Computed values

With r2SCAN, we obtain for α-AlF3 a second-order elastic constant C44 of 89.20 GPa, a highest zone-center phonon frequency of the computed cell of 711.5 1/cm, a polycrystalline P-wave velocity of 6.556 km s⁻¹, an isotropic aggregate V_S of 4.647 km s⁻¹ and a Debye temperature from elastic constants of 680.6 K.

Calculations on CdZn5S3Te3 (space group P3m1, trigonal) with PBEsol yield a second-order elastic constant C44 of 18.72 GPa, a ν_H of 0.322, a polycrystalline P-wave velocity of 4.074 km s⁻¹, an isotropic aggregate V_S of 2.086 km s⁻¹ and a Debye temperature from elastic constants of 240.1 K.

Calculations on ordered SrSe0.5Te0.5 (space group R-3m, rhombohedral) with PET-OMAD-S (machine-learned potential) yield a second-order elastic constant C44 of 32.01 GPa, a ν_H of 0.226, a polycrystalline P-wave velocity of 3.701 km s⁻¹, an isotropic aggregate V_S of 2.203 km s⁻¹ and a Debye temperature from elastic constants of 226.9 K.

With PET-OMat-S (machine-learned potential), we obtain for SrPd2P2 (space group P4/mmm, tetragonal) a second-order elastic constant C44 of 30.46 GPa, a ν_H of 0.305, a polycrystalline P-wave velocity of 4.683 km s⁻¹, an isotropic aggregate V_S of 2.479 km s⁻¹ and a Debye temperature from elastic constants of 314.0 K. Experiment gives SrPd2P2 (I4/mmm) a Debye temperature of 302 K (single crystal, calorimetric, relaxation calorimetry).

Calculations on TiMnRhPb (space group F-43m, cubic) with PBEsol yield a second-order elastic constant C44 of 82.28 GPa, a ν_H of 0.324, a polycrystalline P-wave velocity of 5.053 km s⁻¹, an isotropic aggregate V_S of 2.581 km s⁻¹ and a Debye temperature from elastic constants of 348.2 K.

With PET-MAD-S 1.6 (machine-learned potential), we obtain for Ti6N (space group P-31m, trigonal) a second-order elastic constant C44 of 61.41 GPa, a ν_H of 0.288, a polycrystalline P-wave velocity of 6.667 km s⁻¹, an isotropic aggregate V_S of 3.635 km s⁻¹ and a Debye temperature from elastic constants of 484.1 K.

With PBEsol, we obtain for In3Ga2As4P (space group R3m, rhombohedral) a second-order elastic constant C44 of 28.79 GPa, a ν_H of 0.278, a H_V (empirical estimate) of 4.849 GPa, a polycrystalline P-wave velocity of 4.429 km s⁻¹, an isotropic aggregate V_S of 2.457 km s⁻¹ and a Debye temperature from elastic constants of 277.1 K.

With PBEsol, we obtain for Ga5AlN2P4 (space group P3m1, trigonal) a second-order elastic constant C44 of 47.84 GPa, a ν_H of 0.279, a H_V (empirical estimate) of 7.753 GPa, a polycrystalline P-wave velocity of 6.266 km s⁻¹, an isotropic aggregate V_S of 3.471 km s⁻¹ and a Debye temperature from elastic constants of 446.6 K.

Calculations on Mg2Zn3STe4 (space group R3m, rhombohedral) with PET-MAD-S 1.6 (machine-learned potential) yield a second-order elastic constant C44 of 14.70 GPa, a ν_H of 0.314, a polycrystalline P-wave velocity of 3.872 km s⁻¹, an isotropic aggregate V_S of 2.015 km s⁻¹ and a Debye temperature from elastic constants of 219.7 K.

Calculations on Al4BP5 (space group R3m, rhombohedral) with SevenNet-0 (machine-learned potential) yield a second-order elastic constant C44 of 32.12 GPa, a ν_H of 0.323, a H_V (empirical estimate) of 5.382 GPa, a polycrystalline P-wave velocity of 7.530 km s⁻¹, an isotropic aggregate V_S of 3.854 km s⁻¹ and a Debye temperature from elastic constants of 482.2 K.

With WC, we obtain for half-Heusler TiIrSb a second-order elastic constant C44 of 70.95 GPa, a ν_H of 0.330, a polycrystalline P-wave velocity of 4.962 km s⁻¹, an isotropic aggregate V_S of 2.500 km s⁻¹ and a Debye temperature from elastic constants of 312.3 K.

With MACE-MPA-0 (machine-learned potential), we obtain for ordered Ba0.25Ca0.75Se (space group P6_3/mmc, hexagonal) a second-order elastic constant C44 of 31.18 GPa, a ν_H of 0.243, a polycrystalline P-wave velocity of 4.509 km s⁻¹, an isotropic aggregate V_S of 2.626 km s⁻¹ and a Debye temperature from elastic constants of 281.9 K.

Calculations on NbPt2Ag (space group P4/mmm, tetragonal) with PBEsol yield a second-order elastic constant C44 of 65.54 GPa, a free-carrier plasma energy averaged over all directions of 4.526 eV, an ω_p (basal plane) of 4.137 eV, a free-carrier plasma energy in the c direction of 5.218 eV, a directionally averaged resistivity–mean free path product of 10.96 10⁻¹⁶ Ω m² and an in-plane ρλ product of 13.58 10⁻¹⁶ Ω m².

Calculations on BaAgN2 (space group P4/mmm, tetragonal) with SevenNet-l3i5 (machine-learned potential) yield a second-order elastic constant C44 of 32.43 GPa, a ν_H of 0.337, a polycrystalline P-wave velocity of 3.949 km s⁻¹, an isotropic aggregate V_S of 1.960 km s⁻¹ and a Debye temperature from elastic constants of 247.2 K.

Calculations on PtS (space group P42/mmc) with r2SCAN yield a second-order elastic constant C44 of 29.09 GPa, a ν_H of 0.387, a polycrystalline P-wave velocity of 4.364 km s⁻¹, an isotropic aggregate V_S of 1.877 km s⁻¹ and a Debye temperature from elastic constants of 238.0 K.

Calculations on CsMgRhCl6 (space group P312, trigonal) with PET-OMAD-S (machine-learned potential) yield a second-order elastic constant C44 of 7.49 GPa, a ν_H of 0.301, a polycrystalline P-wave velocity of 3.296 km s⁻¹, an isotropic aggregate V_S of 1.758 km s⁻¹ and a Debye temperature from elastic constants of 190.2 K.

With EAM (force field), we obtain for CoPt8 (space group I4/mmm, tetragonal) a second-order elastic constant C44 of 92.56 GPa, a ν_H of 0.382, a polycrystalline P-wave velocity of 4.337 km s⁻¹, an isotropic aggregate V_S of 1.894 km s⁻¹ and a Debye temperature from elastic constants of 260.8 K.

Calculations on Mg4SSe2Te (space group P-4m2) with PET-OMat-S (machine-learned potential) yield a second-order elastic constant C44 of 20.47 GPa, a ν_H of 0.339, a polycrystalline P-wave velocity of 4.547 km s⁻¹, an isotropic aggregate V_S of 2.245 km s⁻¹ and a Debye temperature from elastic constants of 248.2 K.

Calculations on TiTa2VC3 (space group R3m, rhombohedral) with SevenNet-0 (machine-learned potential) (remark: doubtful: the cell is unstable against strain in DFT) yield a second-order elastic constant C44 of 98.26 GPa, a ν_H of 0.290, a polycrystalline P-wave velocity of 5.577 km s⁻¹, an isotropic aggregate V_S of 3.033 km s⁻¹ and a Debye temperature from elastic constants of 442.4 K.

With PBEsol, we obtain for CdIn2GeSb4 (space group I-42m, tetragonal) a second-order elastic constant C44 of 26.95 GPa, a highest zone-center phonon frequency of the computed cell of 208.8 1/cm, a ν_H of 0.302, a polycrystalline P-wave velocity of 3.553 km s⁻¹, an isotropic aggregate V_S of 1.893 km s⁻¹ and a Debye temperature from elastic constants of 196.7 K.

With PBEsol, we obtain for BaMgAg (space group P4/nmm, tetragonal) a second-order elastic constant C44 of 10.92 GPa, a free-carrier plasma energy averaged over all directions of 3.983 eV, an ω_p (basal plane) of 4.551 eV, a free-carrier plasma energy in the c direction of 2.482 eV, a directionally averaged resistivity–mean free path product of 16.06 10⁻¹⁶ Ω m² and an in-plane ρλ product of 12.67 10⁻¹⁶ Ω m².

With PET-OMAD-S (machine-learned potential), we obtain for Ga3Al2P3N2 (space group R3m) a second-order elastic constant C44 of 45.89 GPa, a ν_H of 0.281, a H_V (empirical estimate) of 8.022 GPa, a polycrystalline P-wave velocity of 6.672 km s⁻¹, an isotropic aggregate V_S of 3.683 km s⁻¹ and a Debye temperature from elastic constants of 482.1 K.

With PET-OMat-S (machine-learned potential), we obtain for Zr5In (space group P-62m) a second-order elastic constant C44 of 37.63 GPa, a ν_H of 0.293, a polycrystalline P-wave velocity of 4.647 km s⁻¹, an isotropic aggregate V_S of 2.516 km s⁻¹ and a Debye temperature from elastic constants of 293.9 K.

With PBEsol, we obtain for AgSnBi (space group F-43m, cubic) a second-order elastic constant C44 of 4.56 GPa, a ν_H of 0.442, a polycrystalline P-wave velocity of 2.881 km s⁻¹, an isotropic aggregate V_S of 0.932 km s⁻¹ and a Debye temperature from elastic constants of 105.9 K.

Calculations on CdAgRhH6 (space group F-43m) with PBEsol yield a second-order elastic constant C44 of 1.98 GPa, a ν_H of 0.473, a polycrystalline P-wave velocity of 3.572 km s⁻¹, an isotropic aggregate V_S of 0.811 km s⁻¹ and a Debye temperature from elastic constants of 134.3 K.

With LDA, we obtain for Ga2SnS (space group I-42d) a second-order elastic constant C44 of 38.64 GPa, a highest zone-center phonon frequency of the computed cell of 273.3 1/cm, a ν_H of 0.280, a polycrystalline P-wave velocity of 4.356 km s⁻¹, an isotropic aggregate V_S of 2.408 km s⁻¹ and a Debye temperature from elastic constants of 277.6 K.

Calculations on HfTi2Zn3 (space group P4/mmm, tetragonal) with PET-OMat-S (machine-learned potential) yield a second-order elastic constant C44 of 87.37 GPa and a ν_H of 0.311.

With PET-OMat-S (machine-learned potential), we obtain for AgIr2Cu (space group P4/mmm) a second-order elastic constant C44 of 69.27 GPa, a ν_H of 0.370, a polycrystalline P-wave velocity of 4.086 km s⁻¹, an isotropic aggregate V_S of 1.855 km s⁻¹ and a Debye temperature from elastic constants of 254.4 K.

With MACE-MPA-0+D3(BJ) (machine-learned potential), we obtain for NaAgGa2S4 (space group I-4, tetragonal) a second-order elastic constant C44 of 22.25 GPa, a ν_H of 0.361, a polycrystalline P-wave velocity of 4.367 km s⁻¹, an isotropic aggregate V_S of 2.034 km s⁻¹ and a Debye temperature from elastic constants of 243.6 K.

With MACE-MPA-0 (machine-learned potential), we obtain for ZrPt6Al (space group P4/mmm, tetragonal) a second-order elastic constant C44 of 109.0 GPa, a ν_H of 0.335, a polycrystalline P-wave velocity of 4.562 km s⁻¹, an isotropic aggregate V_S of 2.272 km s⁻¹ and a Debye temperature from elastic constants of 302.2 K.

Calculations on KCO3 (space group R-3c, rhombohedral) with HSE06 yield a second-order elastic constant C44 of 7.51 GPa, a ν_H of 0.360, a polycrystalline P-wave velocity of 3.601 km s⁻¹, an isotropic aggregate V_S of 1.683 km s⁻¹ and a Debye temperature from elastic constants of 214.5 K.

With SevenNet-l3i5 (machine-learned potential), we obtain for KIrTe2 (space group P-3m1, trigonal) a second-order elastic constant C44 of 13.52 GPa, a ν_H of 0.317, a polycrystalline P-wave velocity of 3.097 km s⁻¹, an isotropic aggregate V_S of 1.603 km s⁻¹ and a Debye temperature from elastic constants of 174.0 K.